Simulation summary

Calculations on the (110) facet of B1 ZrC (6.6 Å slab) with GGA-PBE yield a computed band-gap energy of 0.00 eV. With HSE06@PBE, we obtain for In2ZnTe2Se2 [No. 42] (remark: doubtful: the step to a band edge, which was taken from another method's bands, may not hold here) a computed band-gap energy of 1.10 eV. Calculations on a sheet of Cr2BrCl5 with GGA-PBEsol yield a computed band-gap energy of 1.67 eV. With GGA-PBEsol, we obtain for the (010) facet of M'-type TaYO4 (5.4 Å slab) a computed band-gap energy of 4.69 eV. In experiments on TaYO4 (P2/c), the optical gap is 5.1 eV (at an unstated temperature, from absorption and luminescence, on a powder). With r²SCAN, we obtain for Al4NiPtIrRu [No. 47] a computed band-gap energy of 0.00 eV. With r²SCAN, we obtain for the (100) surface of PdNiGe [Pmn21] (5.8 Å film) a computed band-gap energy of 0.00 eV. With PBE+D3, we obtain for the (0001) facet of β-Si3N4 (5.8 Å slab) a computed band-gap energy of 2.30 eV. Experiment gives bulk Si3N4 (amorphous) a band gap of 5.0 eV (approximate value). Calculations on the (110) surface of zinc-blende InP [F-43m] (10.4 Å film) with HSE06@PBE yield a computed band-gap energy of 1.69 eV. As measured, bulk InP (sphalerite, F-43m) has a band gap of 1.35 eV (at Γ). With r²SCAN, we obtain for the (110) facet of zinc blende BiGa [No. 216] (9.0 Å slab) a computed band-gap energy of 0.22 eV. Calculations on a sheet of InS [No. 194] (1 ML) with HSE06@PBE yield a computed band-gap energy of 2.67 eV. As measured, bulk InS (orthorhombic, Pnnm) has a band gap of 1.9 eV. With revPBE+D3(BJ), we obtain for the (110) facet of AlAs (12.0 Å slab) a computed band-gap energy of 0.95 eV. As measured, bulk AlAs (F-43m) has a band gap of 2.16 eV. With HSE, we obtain for the (110) facet of K6Cl5Br [No. 10] (3.9 Å slab) a computed band-gap energy of 4.88 eV. Calculations on the (10-10) surface of hexagonal Na3Sb [P63/mmc] (4.6 Å film) with HSE06@PBE yield a computed band-gap energy of 0.85 eV. As measured, bulk Na3Sb (α, P63/mmc) has a band gap of 1.1 eV. Calculations on the (001) facet of In3Ru [No. 136] (10.8 Å slab) with HSEsol yield a computed band-gap energy of 0.00 eV. Calculations on GaS [No. 166] with HSE06@PBE yield a computed band-gap energy of 2.24 eV. In experiments on GaS (3-layer polytype, R-3m), the band gap is 2.55 eV (film, room-temperature photoluminescence). Calculations on the (11-20) facet of Cd2SeTe [No. 156] (8.9 Å slab) with GGA-PBE yield a computed band-gap energy of 1.60 eV.